Simulation summary

[rVV10] RhCo3Sb12 (space group R-3): calculated energy gap between occupied and unoccupied states = 0.000 eV
[rev-vdW-DF2] calcium bismuth oxide (CaBi₂O₄) (space group R3̄m), two-dimensional structure, layer count 2: mean NN distance = 2.167 angstrom, vertical distance between the top and bottom atoms = 15.75 angstrom, average spacing between adjacent layers = 9.707 angstrom
[HISS+SOC] intermetallic PtCuGa₄ (space group P4/mmm): density of states within about 0.2 eV of the Fermi energy = 0.266 states/eV per atom
[HSE12] cadmium mercury sulfide (Cd₃HgS₄) (space group P1), Bi_S (site 8 of 8), 1/16 substitution (remark: doubtful): total spin moment m_s of the cell = 1 Bohr magnetons, maximum atom-resolved spin moment = 0.290 Bohr magnetons
[HSE] yttrium antimonide (Y₂Sb) (space group I4/mmm), (100) face, film thickness 6.6 Å: vacuum work function = 3.01 eV
[HSE] GeSi6C (space group Amm2), Sb substituting for Ge, 1 in 4 (remark: doubtful: it includes the strain energy of another functional's geometry): energy of substitution = 0.89 eV
[HSE] zinc bismuth indium sulfide (ZnBiInS₄) (space group Imma), neutral V_S (next to 1 Bi, 2 In and 1 Zn), calculated in a cell of 28 atoms: calculated largest E_g near the Fermi energy = 1.707 eV, calculated energy gap between occupied and unoccupied states = 1.707 eV
[r²SCAN] cubic LaAlO₃ (space group Pm3̄m): average volume per atom = 10.9 Å3/atom [measured: volume = 11.08 Å³/atom (diffraction)]
[optB88-vdW] Pt2S3 (space group C2/m), B substituting for S (site 3 of 3), 1 in 18: density of states within about 0.4 eV of the Fermi energy = 0.210 states/eV per atom
[r²SCAN] intermetallic ZrTi₂Pt₉ (space group P4/mmm), Cr_Ti, 1/4 substitution: unit cell dimension a = 3.955 angstrom, lattice parameter c = 11.85 angstrom, average of the 12 shortest interatomic distances from the doping site = 2.793 angstrom, change in cell volume per atom = -0.185 %
[HSE] CdZn2Te3 (space group Cc), Cu substituting for Cd, 1 in 6: calculated largest E_g near the Fermi energy = 1.848 eV, calculated energy gap between occupied and unoccupied states = 0.000 eV
[GGA-PBEsol] tantalum niobium boride (TaNb₃B₄) (space group Pm3̄m): bulk modulus B = 255 GPa
[DFT-LDA] Ti3Co2Cu3 (space group P-62m), Pd substituting for Cu, 1 in 9: density of states within about 0.4 eV of the Fermi energy = 0.725 states/eV per atom
[GGA-PBEsol] intermetallic Fe₂Ni₅ (space group R3̄m): density of states within about 0.4 eV of the Fermi energy = 1.262 states/eV per atom, spin polarization near E_F = -44.78 %, maximum atom-resolved spin moment = 2.385 Bohr magnetons
[SevenNet-l3i5 (machine-learned potential)] molybdenum palladium selenide (Mo₃PdSe₈) (space group R3̄): average volume per atom = 20.2 Å3/atom
[HSE] (110)-oriented Si₂C surface (space group I4₁/amd), film thickness 6.9 Å (remark: doubtful: it includes the strain energy of another functional's geometry): surface energy per unit area = 2.20 J m-2